First-principles data

Compound & Space group & Case & Functional & Index of refraction n at a wavelength of 589 nm accounting for electron-hole attraction & experiment \\
\hline
MgGaAlSeSTe$_2$ & P1 & - & G0W0+BSE & 2.708 & - \\
zinc-blende BeS & F-43m & -1% biaxial strain in the (111) plane & HSE06+BSE & 2.501 & - \\
tetragonal zirconium oxide & - & +4.5% shear, axes [100] and [001] & HSE06+BSE & 2.333 & ZrO2 (tetragonal, P42/nmc): refractive index = 2.05 (film, visible region, approximate) \\
AlGa$_2$PO$_7$ & Cm & - & HSE06+BSE & 1.769 & - \\
RbBeCl$_3$ & Cmc2$_1$ & [001] axis strained by +2.4%, remaining dimensions unchanged & HSE06+BSE & 1.744 & - \\
hexagonal gallium mononitride & - & - & G0W0+BSE & 2.401 & refractive index = 2.35 (wurtzite, at 1000 nm) \\
rock salt magnesium monoxide & - & +4.5% shear, axes [001] and [110] & HSE06+BSE & 1.850 & unstrained MgO (Fm-3m): refractive index = 1.7 (approximate) \\
K$_2$MgBrClI$_2$ & Immm & - & HSE06+BSE & 1.983 & - \\
tetragonal perovskite SnTiO$_3$ & - & - & HSE06+BSE & 2.675 & - \\
CN & Pnnm & -0.5% uniaxial strain along [010] & HSE06+BSE & 2.276 & CN (Pbca): refractive index = 1.462 (film, at 670 nm, 100 K, two-laser interferometry) \\
Mg$_2$CdZnO$_4$ & R$\bar{3}$m & at 5 GPa & HSE06+BSE & 2.015 & - \\
MgLa$_2$SiO$_6$ & I4/m & - & HSE06+BSE & 2.139 & - \\
ordered Mg$_{0.75}$Zn$_{0.25}$O & Pm$\bar{3}$m & (001) biaxial strain, ε = +1% & HSE06+BSE & 1.875 & - \\
ordered Ga$_{0.5}$Al$_{0.5}$N & P4/nmm & at 5 GPa & HSE06+BSE & 2.412 & - \\
wurtzite BeTe & P63mc & -1.2% biaxial strain in the (0001) plane & HSE06+BSE & 2.955 & unstrained BeTe (F-43m): refractive index = 2.65 (at 589 nm) \\
LaYO3 & P-3m1 & at 5 GPa & G0W0+BSE & 2.166 & - \\